Calculated properties

When Y2Hf2O5Se2 (I4/mmm) (under an applied pressure of 4 GPa) is calculated with DFT-PBEsol, the lowest optical phonon frequency at Γ (imaginary shown as negative) is 51.04 cm⁻¹, the average high-frequency dielectric constant is 5.855 and the directionally averaged long-wavelength refractive index is 2.420.
We ran revPBE on Ba2FeTaO6 (P4/mmm) (remark: not the ground state) and found that its density of states N(E) averaged over approximately EF ± 0.2 eV is 0.229 states/eV per atom, its spin polarisation in the vicinity of the Fermi level is -52.42 % and its maximum site-projected spin moment is 3.520 Bohr magnetons.
We ran rev-vdW-DF2 on InBAsSb (R3m) and found that its enthalpy of formation is 0.1 eV atom⁻¹.
We ran DFT-PBE on RuNiSi4 (R-3m) (under an applied pressure of 2.5 GPa) and found that its density of states N(E) averaged over approximately EF ± 0.2 eV is 0.341 states/eV per atom.
When BaSrTi2O6 (BST50) (P4/mmm) (under uniaxial strain of +2% in the [110] direction, other dimensions fixed) is calculated with DFT-PBE (remark: doubtful), the directional harmonic mean hole mass ⟨1/mh*⟩⁻¹ is 1.210 m₀.
When Pd2NiCd (Pmm2) (FM) is calculated with TPSS, the net magnetic moment μ is 0.1 μB per atom.
We ran rigid-ion Morse (force field) on Sr3ZrTi2O9 (P4/mmm) (remark: without LO-TO splitting) and found that its top zone-centre optical mode is 1021 cm⁻¹.
When CdSb (cadmium antimonide) (P4/mmm) (in the InSb lattice) is calculated with optB88-vdW (remark: doubtful), the mean Fermi speed is 9.753 10⁵ m/s.
We ran rigid-ion Morse (force field) on titanium dioxide(B) (biaxially strained by +3% in the (001) plane) (remark: doubtful: it relaxed to a cell whose proportions differ from the given one's by over 8%) and found that its energy relative to the unstrained structure is 18.99 meV per atom and its average of the two in-plane principal stresses (tension taken as positive) is 7.687 GPa.
We ran DFT-PBEsol on GaAl5As6 (P3m1) and found that its density ρ is 3.955 g/cm³, its avg. NN distance rNN is 2.456 Å, its unit-cell parameter a is 4.006 Å, its length of lattice vector c is 19.76 Å and its As-site bond length averaged over the 4 nearest neighbours is 2.459 Å.
When C15 ScIr2 (biaxially strained by +1.6% in the (110) plane) is calculated with PW91, the density of states N(E) averaged over approximately EF ± 0.2 eV is 0.683 states/eV per atom.
When HfSnO4 (Cmmm) (uniaxial strain ε = +2.4% along [100]) is calculated with DFT-PBEsol, the unit-cell parameter a is 6.936 Å, the lattice parameter b is 6.837 Å, the length of lattice vector c is 3.168 Å, the density ρ is 7.986 g/cm³, the avg. NN distance rNN is 2.074 Å and the distance from oxygen to the closest atom in its first coordination shell is 2.070 Å.
When SiC (silicon carbide) (P6_3/mmc) (under an applied pressure of 4 GPa) is calculated with rev-vdW-DF2, the lowest optical phonon frequency at Γ (imaginary shown as negative) is 36.50 cm⁻¹.
We ran PET-MAD-S 1.6 (machine-learned potential) on Al5PAs2Sb2 (R3m) and found that its Voigt–Reuss–Hill shear modulus is 34.43 GPa, its Hill Young's modulus EH is 87.01 GPa, its C11 is 110.1 GPa, its C12 is 37.92 GPa, its C13 is 32.17 GPa and its C33 is 127.9 GPa.
When InAl2P2As (P3m1) (applied [1-100]–[11-20] shear of +1.12%) is calculated with LAK, the directional harmonic mean hole mass ⟨1/mh*⟩⁻¹ is 0.308 m₀, the energy relative to the unstrained structure is 0.448 meV per atom and the shear stress is 0.536 GPa.
When Nb4CN3 (Pm-3m) is calculated with DFT-PBE, the density of states N(E) averaged over approximately EF ± 0.2 eV is 0.500 states/eV per atom.
When Cr3Hf2ZrN6 (Amm2) is calculated with DFT-PBEsol, the volume per atom is 10 Å3/atom.
When Ta3W2C5 (Immm) (+1% biaxial strain in the (001) plane) is calculated with DFT-PBE, the volume per atom is 11 Å3/atom.
We ran DFT (r2SCAN) on ZrO2 (zirconia) (C2/m) and found that its volume per atom is 15 Å3/atom. Experimentally, ZrO2 (P21/c) has a volume of 11.70 Å³/atom (diffraction).
When ZrWCu6 (Pmm2) is calculated with DFT-PBE, the density of states N(E) averaged over approximately EF ± 0.2 eV is 0.382 states/eV per atom.
When W2MoO9 (P-3m1) (uniaxial strain ε = +0.8% along [0001]) is calculated with DFT-PBEsol, the calculated Eg is 0.3 eV.
When ZnBi2O6 (Pmn2_1) (uniaxial strain ε = +1.2% along [010]) is calculated with MACE-MPA-0 (machine-learned potential), the energy relative to the unstrained structure is 0.520 meV per atom and the longitudinal stress in uniaxial tension (+) or compression (−) is 0.975 GPa.
When a two-dimensional structure of IrAsI (under an in-plane biaxial strain of +3%) is calculated with DFT (r2SCAN), the density of states N(E) averaged over approximately EF ± 0.2 eV is 0.719 states/eV per atom.
We ran MACE-MPA-0 (machine-learned potential) on InGaAsSb (P3m1) (-3.6% biaxial strain in the (0001) plane) and found that its volume per atom is 29 Å3/atom.